Simulation summary

At the rVV10 level, WSnPtS6 (Cm, #8) (remark: without LO-TO splitting) shows a highest-frequency Γ mode without LO–TO splitting of 389 1/cm.
At the r2SCAN level, beta-MoB (Cmcm) (-1.6% biaxial strain in the (001) plane) (remark: without LO-TO splitting) shows a highest-frequency Γ mode without LO–TO splitting of 676 1/cm.
According to r2SCAN, VMoGe4 (C2/m, #12) (remark: without LO-TO splitting) has a highest-frequency Γ mode without LO–TO splitting of 278 1/cm.
According to PBEsol, HgSc4As4Se (R3m, #160) (+3% axial strain in the [11-20] direction) (remark: without LO-TO splitting) has a highest-frequency Γ mode without LO–TO splitting of 292 1/cm.
According to PET-OMat-S (machine-learned potential), Cu2GeSTe2 (Imm2) (+1.5% uniaxial strain along [001]) (remark: without LO-TO splitting) has a highest-frequency Γ mode without LO–TO splitting of 269 1/cm.
At the PET-OMAD-S (machine-learned potential) level, Cd2Zn4S3Se3 (P3m1, #156) ((10-10) in-plane biaxial strain of +1%, no out-of-plane cell relaxation) (remark: without LO-TO splitting) shows a highest-frequency Γ mode without LO–TO splitting of 312 1/cm.
At the LDA level, BSi2As (I-42d, #122) ((100) biaxial strain, ε = +1%) (remark: without LO-TO splitting) shows a highest-frequency Γ mode without LO–TO splitting of 741 1/cm.
According to Stillinger-Weber (force field), HgTe (F-43m, #216) (+2% axial strain in the [111] direction) (remark: without LO-TO splitting) has a highest-frequency Γ mode without LO–TO splitting of 170 1/cm. As measured, HgTe (zinc blende, F-43m) has a highest zone-centre phonon of 116 cm⁻¹ (film, 1.5 K, resonant Raman scattering).
At the r2SCAN level, A15 W ((110) biaxial strain, ε = +2.4%) (remark: without LO-TO splitting) shows a highest-frequency Γ mode without LO–TO splitting of 238 1/cm.
According to r2SCAN+D4, AlSbO4 (P3121, #152) (remark: without LO-TO splitting) has a highest-frequency Γ mode without LO–TO splitting of 950 1/cm.
At the PBEsol level, ScHfSbO6 (P312) (remark: without LO-TO splitting) shows a highest-frequency Γ mode without LO–TO splitting of 666 1/cm.
At the PBEsol level, Lu2CS (P63/mmc, #194) (remark: without LO-TO splitting) shows a highest-frequency Γ mode without LO–TO splitting of 555 1/cm.